1. Ca<sub>2</sub>NH (Fd-3m): HSE06 atomic volume 16.1 Å³/atom [measured: volume 16.28 Å³/atom (293 K, diffraction)]
2. GaMgBi<sub>2</sub> (P4/mmm): r²SCAN atomic volume 26.3 Å³/atom
3. γ''-FeN: PBEsol atomic volume 9.2 Å³/atom [measured: volume 9.99 Å³/atom (diffraction)]
4. SrIn<sub>2</sub>N<sub>2</sub> (P6<sub>3</sub>/mmc): r2SCAN+D3(BJ)+SOC atomic volume 17.3 Å³/atom
5. AlGa<sub>2</sub>Si<sub>3</sub>P<sub>3</sub> (Cm): r2SCAN+D4 atomic volume 20.1 Å³/atom
6. K2Ag2GeS4 (Fddd): HSE06 atomic volume 25.7 Å³/atom [measured: K2Ag2GeS4 (C2/c): volume 24.66 Å³/atom (diffraction)]
7. Sr<sub>3</sub>Pd<sub>3</sub>Ga<sub>2</sub>Sn (Amm2): PBEsol atomic volume 22.2 Å³/atom
8. TiSi2-type RuAl<sub>2</sub>: r²SCAN atomic volume 13.7 Å³/atom
9. BaSr2Cu3As3 (R32): HSE06 atomic volume 23.6 Å³/atom
10. TiPt2Zn2 (C2/m): PET-OMat-S (machine-learned potential) atomic volume 15.0 Å³/atom
11. Li<sub>4</sub>Bi<sub>4</sub>SeS<sub>3</sub> (Cm): PBEsol atomic volume 24.7 Å³/atom
12. SrY<sub>2</sub>O<sub>4</sub> (Fd-3m): HSE06 atomic volume 16.6 Å³/atom [measured: SrY2O4 (Pnma): volume 14.58 Å³/atom (diffraction)]
13. Ga2Al2B2As5P (C2): HSE06 atomic volume 19.1 Å³/atom
14. MnFe<sub>3</sub>Ni<sub>8</sub> (Fmmm): HSE06 atomic volume 11.6 Å³/atom
15. CoNiCu2 (C2/m): EAM (force field) atomic volume 11.5 Å³/atom
16. As<sub>2</sub>Te<sub>2</sub>S (C2/m): PET-OMat-S+D3(BJ) (machine-learned potential) atomic volume 25.0 Å³/atom
17. Ta<sub>2</sub>Pd<sub>4</sub>AgHg<sub>2</sub> (C2/m): PBEsol atomic volume 16.4 Å³/atom
18. Zn<sub>2</sub>TiSnO<sub>6</sub> (R3): PET-MAD-S 1.6 (machine-learned potential) atomic volume 10.7 Å³/atom
19. Li<sub>2</sub>BaSiSTe<sub>3</sub> (Cm): LDA atomic volume 27.2 Å³/atom
20. SnSiAs<sub>2</sub>S<sub>2</sub> (P1): r2SCAN+D3(BJ) atomic volume 25.2 Å³/atom
21. V<sub>3</sub>PtRh<sub>4</sub> (Amm2): r²SCAN atomic volume 13.6 Å³/atom
22. PbMnBr<sub>4</sub> (P2/m): SevenNet-0+D3(BJ) (machine-learned potential) atomic volume 30.8 Å³/atom
23. Zn<sub>3</sub>Ta<sub>2</sub>NbF<sub>18</sub> (Immm): r²SCAN atomic volume 16.0 Å³/atom
24. Hf<sub>3</sub>Zr<sub>3</sub>CoIn<sub>2</sub> (P-62m): PBEsol atomic volume 20.4 Å³/atom